When Y₈Ge₅Sn (space group I4̄) is calculated with vdW-DF-cx, the DOS within ~0.4 eV of E_F is 0.451 states/eV per atom.
When La₂Fe₂Al₂C (space group C2/m) is calculated with HSE, the DOS within ~0.4 eV of E_F is 0.362 states/eV per atom.
When a neutral Al vacancy (site 2 of 4) in TiAl7 (space group C2/m) (32-atom cell) is calculated with optB86b-vdW, the DOS within ~0.4 eV of E_F is 0.515 states/eV per atom.
We ran r²SCAN+SOC on S substituting for As in BaCu4As2 (space group R-3m) (1 in 8) and found that its DOS within ~0.4 eV of E_F is 0.243 states/eV per atom.
We ran r²SCAN+SOC on a neutral N vacancy in Zr2ZnN (space group P63/mmc) (32-atom cell) and found that its DOS within ~0.4 eV of E_F is 0.500 states/eV per atom.
We ran HSE on Ti₂NbRh₃ (space group P4/mmm) and found that its DOS within ~0.4 eV of E_F is 0.698 states/eV per atom.
We ran r²SCAN on a substitutional zinc impurity at the indium site in CaInB₂O₆ (space group R3̄) (1-in-4 replacement) and found that its DOS within ~0.4 eV of E_F is 0.469 states/eV per atom.
When a substitutional gold impurity at the niobium site in A15 triniobium aluminide (space group Pm3̄n) (1-in-24 replacement) is calculated with r²SCAN, the DOS within ~0.4 eV of E_F is 0.974 states/eV per atom.
We ran GGA-PBEsol on substitutional tin in hcp nickel (1-in-36 replacement) and found that its DOS within ~0.4 eV of E_F is 1.602 states/eV per atom, its spin polarization near E_F is -64.70 % and its maximum site-projected spin moment is 0.692 Bohr magnetons.
We ran SG4 on Ti₂Pt₂Cu₂InAl (space group P4̄m2) and found that its DOS within ~0.4 eV of E_F is 0.437 states/eV per atom.
When Pt3CuAl6 (space group P3m1) is calculated with r²SCAN, the DOS within ~0.4 eV of E_F is 0.172 states/eV per atom.
We ran r²SCAN+D3(BJ)+SOC on a neutral molybdenum vacancy in TaW₂Mo (space group F4̄3m) (32-atom supercell) and found that its DOS within ~0.4 eV of E_F is 0.524 states/eV per atom.
We ran GGA-PBEsol on a substitutional lead impurity at the silver site (4-fold site) in Ba₂PdAg₃Sb₄ (space group P4̄m2) (1-in-12 replacement) and found that its DOS within ~0.4 eV of E_F is 0.413 states/eV per atom.
When a neutral tantalum-on-iron antisite defect in Ta₂Fe₆B (space group Fm3̄m) (36-atom supercell) is calculated with GGA-PBEsol, the DOS within ~0.4 eV of E_F is 1.075 states/eV per atom and the maximum site-projected spin moment is 0.000 Bohr magnetons.
We ran DFT-LDA on a substitutional gallium impurity at the zinc site (6-fold site) in Au₆Zn₈Sn (space group R3̄) (1-in-16 replacement) (remark: doubtful) and found that its DOS within ~0.4 eV of E_F is 0.244 states/eV per atom.
When Heusler NbCo₂Al is calculated with HSE, the DOS within ~0.4 eV of E_F is 0.275 states/eV per atom, the spin polarization near E_F is 7.43 % and the maximum site-projected spin moment is 1.396 Bohr magnetons. When it is measured, the ordered moment is 0.67 μB (for Co).
We ran r²SCAN+rVV10 on a neutral tin vacancy in SnMoTe₄ (space group P6̄m2) (24-atom supercell) and found that its DOS within ~0.4 eV of E_F is 0.371 states/eV per atom.
When B substituting for C (next to 1 Mo and 1 W) in La2WMoC3 (space group Cm) (16.7% B) is calculated with HSE, the DOS within ~0.4 eV of E_F is 0.386 states/eV per atom.
When La2Pd4As3Te (space group P-4m2) is calculated with GGA-PBEsol, the DOS within ~0.4 eV of E_F is 0.464 states/eV per atom.
We ran AM05 on InCoSb (space group F4̄3m) and found that its DOS within ~0.4 eV of E_F is 0.736 states/eV per atom.
We ran DFT-LDA on a neutral C interstitial in SrPtGa (space group P-6m2) (24-atom cell) and found that its DOS within ~0.4 eV of E_F is 0.615 states/eV per atom.
When a neutral chromium vacancy in Cr₃N₂ (space group R3̄c) (40-atom supercell) is calculated with MS1 (remark: doubtful: the cells may be in different spin or electronic states, so their differences needn't come from the stated change), the DOS within ~0.4 eV of E_F is 0.535 states/eV per atom.
We ran HSE on TaSi2 (space group I4/mmm) and found that its DOS within ~0.4 eV of E_F is 0.236 states/eV per atom.
We ran optB86b-vdW on Ge3Sb2Se3Te3 (space group P1) (remark: doubtful: the average over energy may be far from the value at the Fermi level itself, and can even change the other way) and found that its DOS within ~0.4 eV of E_F is 0.244 states/eV per atom.